Simulation summary

Pd3Cu2In2 [No. 166], +0.5% biaxial strain in the (0001) plane / DFT (r2SCAN) / cell parameter a 4.496 Å / c 19.09 Å / density ρ 10.08 g/cc / mean nearest-neighbour (NN) spacing 2.598 Å / shortest bond length from In to its first coordination sphere 2.636 Å / longest In–X distance (X = first-shell neighbor) 3.347 Å
CsPdO6I [P312] / DFT (r2SCAN) / cell parameter a 5.161 Å / c 6.851 Å / density ρ 4.857 g/cc / mean nearest-neighbour (NN) spacing 2.036 Å
Ti3Pt4Bi4 [No. 121] / hybrid DFT (HSE06) / cell parameter a 6.330 Å / c 12.35 Å / density ρ 11.81 g/cc / mean nearest-neighbour (NN) spacing 2.663 Å / shortest bond length from Pt to its first coordination sphere 2.595 Å / longest Pt–X distance (X = first-shell neighbor) 2.773 Å
Co2CuIn2 [No. 139] / DFT-PBEsol / cell parameter a 2.983 Å / c 16.40 Å / density ρ 9.353 g/cc / mean nearest-neighbour (NN) spacing 2.607 Å / shortest bond length from Co to its first coordination sphere 2.427 Å / longest Co–X distance (X = first-shell neighbor) 2.983 Å
MgGeO3 [No. 11] / HSE06+D3 / cell parameter a 5.521 Å / lattice parameter b 2.974 Å / c 7.459 Å / density ρ 3.967 g/cc / mean nearest-neighbour (NN) spacing 1.785 Å / lattice angle β of the conventional cell 97.85 ° [lab value: MgGeO3 (ilmenite, R-3): density = 4.97 g/cm³]
Nb7Ge [No. 139], -3% uniaxial strain along [110] / DFT (r2SCAN) / cell parameter a 4.614 Å / c 13.22 Å / density ρ 8.536 g/cc / mean nearest-neighbour (NN) spacing 2.822 Å / shortest bond length from Ge to its first coordination sphere 2.848 Å / longest Ge–X distance (X = first-shell neighbor) 2.848 Å
Cs2PbTe2 [No. 72] / hybrid DFT (HSE06) / cell parameter a 8.457 Å / lattice parameter b 15.63 Å / c 7.865 Å / density ρ 4.653 g/cc / mean nearest-neighbour (NN) spacing 3.438 Å / shortest bond length from Te to its first coordination sphere 3.153 Å
ordered Ga0.2Al0.8P0.4Sb0.5As0.1 [No. 5], +1% biaxial strain in the (001) plane / hybrid DFT (HSE06) / cell parameter a 5.884 Å / lattice parameter b 29.52 Å / c 5.773 Å / density ρ 3.851 g/cc / mean nearest-neighbour (NN) spacing 2.489 Å / shortest bond length from Ga to its first coordination sphere 2.447 Å
Ba3BiAs4 [No. 71], +1.5% uniaxial strain along [001] / DFT (r2SCAN) / cell parameter a 4.862 Å / lattice parameter b 6.444 Å / c 17.41 Å / density ρ 5.605 g/cc / mean nearest-neighbour (NN) spacing 2.868 Å / shortest bond length from As to its first coordination sphere 2.446 Å
Ta3WTi2C6 [P-3m1] / DFT (r2SCAN) / cell parameter a 3.117 Å / c 15.23 Å / density ρ 11.59 g/cc / mean nearest-neighbour (NN) spacing 2.194 Å
ordered Sn1.5Si1.5N4 [No. 6] / DFT (r2SCAN) / cell parameter a 8.207 Å / lattice parameter b 3.142 Å / c 8.231 Å / density ρ 4.941 g/cc / mean nearest-neighbour (NN) spacing 1.813 Å / lattice angle β of the conventional cell 119.0 °
SrWF6 [No. 149] / DFT-PBEsol / cell parameter a 5.461 Å / c 5.304 Å / density ρ 4.672 g/cc / mean nearest-neighbour (NN) spacing 2.026 Å / shortest interatomic distance involving W 1.971 Å
CuIn2AsSe2 [No. 119] / DFT (r2SCAN) / cell parameter a 4.211 Å / c 17.52 Å / density ρ 5.623 g/cc / mean nearest-neighbour (NN) spacing 2.530 Å
Pd5AgP [No. 123] / DFT (r2SCAN) / cell parameter a 3.937 Å / c 6.919 Å / density ρ 10.39 g/cc / mean nearest-neighbour (NN) spacing 2.516 Å
trigonal BaSi2, -1.5% biaxial strain in the (11-20) plane / DFT (r2SCAN) / cell parameter a 4.016 Å / c 5.295 Å / density ρ 4.296 g/cc / mean nearest-neighbour (NN) spacing 2.693 Å / shortest bond length from Ba to its first coordination sphere 3.268 Å / longest Ba–X distance (X = first-shell neighbor) 3.302 Å [lab value: BaSi2 (high-pressure form, EuGe2 type, P-3m1): density = 4.26 g/cm³; unstrained BaSi2 (P-3m1): a = 4.047, c = 5.33 Å (diffraction)]
Cd2Hg3ZnS6 [P3m1] / DFT-PBEsol / cell parameter a 4.082 Å / c 20.13 Å / density ρ 6.197 g/cc / mean nearest-neighbour (NN) spacing 2.483 Å
ordered Sn0.5Si0.5O2 [No. 65] / hybrid DFT (HSE06) / cell parameter a 6.241 Å / lattice parameter b 6.414 Å / c 2.935 Å / density ρ 5.958 g/cc / mean nearest-neighbour (NN) spacing 1.830 Å
ordered CdS0.4Se0.6 [No. 139], -3.6% uniaxial strain along [001] / DFT (r2SCAN) / cell parameter a 4.012 Å / c 26.95 Å / density ρ 6.609 g/cc / mean nearest-neighbour (NN) spacing 2.657 Å / shortest bond length from Cd to its first coordination sphere 2.582 Å / longest Cd–X distance (X = first-shell neighbor) 2.837 Å
wolframite NiWO4 / DFT (r2SCAN) / cell parameter a 4.586 Å / lattice parameter b 5.663 Å / c 4.920 Å / density ρ 7.968 g/cc / mean nearest-neighbour (NN) spacing 1.883 Å / lattice angle β of the conventional cell 90.06 ° [lab value: a = 4.599, c = 4.907 Å (monoclinic wolframite, diffraction, on the paper's own axes)]
MgZrCu4 [No. 216] / DFT (r2SCAN) / cell parameter a 7.009 Å / density ρ 7.131 g/cc / mean nearest-neighbour (NN) spacing 2.615 Å
EuNiSn3 [No. 107], -1.6% biaxial strain in the (001) plane / DFT-PBEsol / cell parameter a 4.595 Å / c 10.78 Å / density ρ 8.267 g/cc / mean nearest-neighbour (NN) spacing 2.632 Å / shortest bond length from Sn to its first coordination sphere 2.426 Å / longest Sn–X distance (X = first-shell neighbor) 2.497 Å
Ga5N2PAs2 [No. 160], -0.8% biaxial strain in the (0001) plane / DFT (r2SCAN) / cell parameter a 3.633 Å / c 45.31 Å / density ρ 5.362 g/cc / mean nearest-neighbour (NN) spacing 2.156 Å / shortest bond length from P to its first coordination sphere 2.289 Å / longest P–X distance (X = first-shell neighbor) 2.316 Å
Pd2Si [P63/mmc], at 20 GPa / DFT (r2SCAN) / cell parameter a 4.095 Å / c 5.354 Å / density ρ 10.29 g/cc / mean nearest-neighbour (NN) spacing 2.468 Å / shortest bond length from Pd to its first coordination sphere 2.364 Å / longest Pd–X distance (X = first-shell neighbor) 2.717 Å [lab value: Pd2Si (hexagonal) at ambient pressure: density = 9.462 g/cm³ (large cell with 96 formula units, X-ray density)]
PbHgS2 [No. 38], at 4 GPa / r²SCAN+rVV10 / cell parameter a 4.157 Å / lattice parameter b 3.770 Å / c 11.20 Å / density ρ 8.932 g/cc / mean nearest-neighbour (NN) spacing 2.693 Å / avg. 1NN shell distance (S site) 2.967 Å
Mn3Al5 [No. 65] / DFT-PBEsol / cell parameter a 7.531 Å / lattice parameter b 7.574 Å / c 3.765 Å / density ρ 4.636 g/cc / mean nearest-neighbour (NN) spacing 2.592 Å / shortest bond length from Mn to its first coordination sphere 2.546 Å
CuBrI [No. 36], at 4 GPa / rev-vdW-DF2 / cell parameter a 3.684 Å / lattice parameter b 6.386 Å / c 11.90 Å / density ρ 6.411 g/cc / mean nearest-neighbour (NN) spacing 2.600 Å / Cu-site bond length averaged over the 6 nearest neighbours 2.627 Å
Pb2ZnGe2O7 [P-421m], at 9 GPa / DFT (r2SCAN) / cell parameter a 7.956 Å / c 5.231 Å / density ρ 7.392 g/cc / mean nearest-neighbour (NN) spacing 1.839 Å / shortest bond length from O to its first coordination sphere 1.710 Å / longest O–X distance (X = first-shell neighbor) 1.922 Å
SiO2 [No. 9] / hybrid DFT (HSE06) / cell parameter a 5.102 Å / lattice parameter b 8.779 Å / c 8.392 Å / density ρ 2.124 g/cc / mean nearest-neighbour (NN) spacing 1.605 Å / lattice angle β of the conventional cell 91.18 ° [lab value: a = 18.54, b = 4.99, c = 23.83 Å (X-ray diffraction, on the paper's own axes), density = 2.27 g/cm³ (low tridymite (monoclinic), 293 K)]
Fe2Co2Ni5 [No. 12] / DFT-PBEsol / cell parameter a 10.52 Å / lattice parameter b 3.436 Å / c 5.542 Å / density ρ 9.134 g/cc / mean nearest-neighbour (NN) spacing 2.447 Å / lattice angle β of the conventional cell 108.3 °
C20H14S2 [No. 14], at 3 GPa / HSE06+D3 / cell parameter a 13.26 Å / lattice parameter b 6.902 Å / c 6.877 Å / density ρ 1.696 g/cc / mean nearest-neighbour (NN) spacing 1.199 Å / shortest bond length from C to its first coordination sphere 1.079 Å
ordered MgSnP1.5As0.5 [No. 5] / hybrid DFT (HSE06) / cell parameter a 13.01 Å / lattice parameter b 5.926 Å / c 5.962 Å / density ρ 3.683 g/cc / mean nearest-neighbour (NN) spacing 2.534 Å / lattice angle β of the conventional cell 117.1 °
Mn3Ga [P63/mmc] / DFT-PBEsol (remark: not the ground state) / cell parameter a 5.064 Å / c 4.089 Å / density ρ 8.578 g/cc / mean nearest-neighbour (NN) spacing 2.447 Å / shortest bond length from Mn to its first coordination sphere 2.419 Å / longest Mn–X distance (X = first-shell neighbor) 2.645 Å [lab value: Mn3Ga (D0_19, P63/mmc): a = 5.31, c = 4.358 Å (sputtered film on Ru (0001)); Mn3Ga (tetragonal, I4/mmm): density = 7184 kg/m³ (300 K, from X-ray cell)]